Rb3AsS4 (I-43m)
functional: AFQMC on cohesion (against r2SCAN)
correction by AFQMC to the cohesive energy: 0.09 eV per atom

D019 Fe3Ga
functional: r2SCAN
largest atomic moment: 2.61 μB
magnetisation: 1.76 T
size of the spin polarisation at Fermi level: 22 %
lead of parallel spins over the best other order: 61 meV per magnetic atom
experiment: Fe3Ga (Fm-3m): ordered moment = 1.5 μB (for Fe, 298 K, site A)

BaCd2Cl6 (P-31m, no. 162)
functional: HSE06
calculated least direct gap: 5.57 eV

Sr2HfS4 (Pbam), (101) surface
functional: r2SCAN+rVV10
surface energy: 0.74 J/m2

Mn3Co4Ge (I4/mmm), u: 5.0, j: 0.61, double counting: fixed, bands: r2scan, kelvin: 480
functional: r2SCAN+DMFT at 480 K with U = 5 eV, J = 0.61 eV and a fixed double counting
magnetic ions' share of the states at the poorer edge of the gap by DMFT, taken as 0 if there is no gap or a wide band sets it: 0.00 %

MnBO3 (C2/c, no. 15)
functional: spin-polarised G0W0 from HSE06
margin from the conduction edge up to the lowest empty d level by G0W0 from HSE06: 0.00 eV

BaAu (Pnma, no. 62), (102) surface
functional: r2SCAN
surface energy: 0.46 J/m2

Cd2OTe (I-42d, no. 122)
functional: r2SCAN
density: 6.43 g/cm³
energy above competing phases: 125 meV/atom
cohesive energy: 2.60 eV/atom

Hg3ZnS4 (P-43m)
functional: r2SCAN
shear modulus: 18 GPa
Young's modulus: 50 GPa

CoN (F-43m)
functional: r2SCAN
volume: 9.5 Å³/atom

NaGe2N3 (Cmc21)
functional: r2SCAN
net magnetic moment: 0.00 μB/atom

phi-Mn3Al10
functional: r2SCAN
volume: 14.8 Å³/atom

gamma-P3N5
functional: HSE06
calculated band gap: 4.13 eV
experiment: P3N5 (amorphous): optical gap = 5.1 eV (film, approximate value)

CuIn3P2S2 (P-4m2, no. 115)
functional: HSE06
calculated least direct gap: 1.06 eV

Pr2CoC (Immm)
functional: r2SCAN
remark: 4f moments left out
net magnetic moment: 0.00 μB/atom

CsK(OH)2 (P21, no. 4)
functional: r2SCAN+rVV10
formation energy: -1.46 eV/atom

inverse perovskite Sc3InN, compare: mixture
functional: LDA
volume in LDA: 16.67 Å³ per atom
formation energy in LDA: -1.355 eV per atom
experiment: volume = 17.60 Å³/atom (diffraction)

Y2Co3P4 (Cmce)
functional: r2SCAN
density: 6.04 g/cm³
energy above competing phases: 232 meV/atom
cohesive energy: 4.86 eV/atom
states at Fermi level: 0.31 per eV per atom

SnTaS2 (P63/mmc, no. 194)
functional: r2SCAN+rVV10
bulk modulus: 84 GPa

NaMgSb (P4/nmm, no. 129)
functional: r2SCAN
volume: 27.4 Å³/atom
experiment: volume = 27.57 Å³/atom (diffraction)

CaHgZn2Te4 (I-42m, no. 121)
functional: r2SCAN+rVV10
calculated band gap: 1.40 eV

Fe2MoAl (Fm-3m, no. 225)
functional: r2SCAN
volume: 13.0 Å³/atom

Sr4HfO6 (R-3c, no. 167)
functional: r2SCAN
net magnetic moment: 0.00 μB/atom

Cd5OS4 (I-4m2, no. 119), (100) surface
functional: r2SCAN+rVV10
surface energy: 0.61 J/m2

CuCd2AlSe4 (Cm)
functional: derived from DFT (r2SCAN)
band gap of the r2SCAN run from which G0W0 starts: 0.45 eV

tau7-Fe2Al3Si3, (011) surface, treated as non-magnetic
functional: r2SCAN
work function: 4.48 eV

Sc5Co (C2/m, no. 12), (100) surface
functional: r2SCAN
work function: 3.23 eV

Tl2Ge2Se5 (C2/c)
functional: r2SCAN+rVV10
density: 6.06 g/cm³
energy above competing phases: -15 meV/atom
cohesive energy: 3.33 eV/atom
experiment: density = 6 g/cm³ (Tl4Ge4S10 type, X-ray density, X-ray diffraction)

CrB-type HfAl (Cmcm, no. 63)
functional: r2SCAN
volume: 18.7 Å³/atom

juangodoyite Na2Cu(CO3)2 (P21/c)
functional: r2SCAN+rVV10
shear modulus: 21 GPa
Young's modulus: 56 GPa

Zr2CuGeSi3 (Cmcm), (151) surface
functional: r2SCAN
surface energy: 1.70 J/m2

Rb2GeTeO6 (R3, no. 146)
functional: the RPA on formation and cohesion (on r2SCAN's orbitals)
formation energy by the RPA: -1.66 eV per atom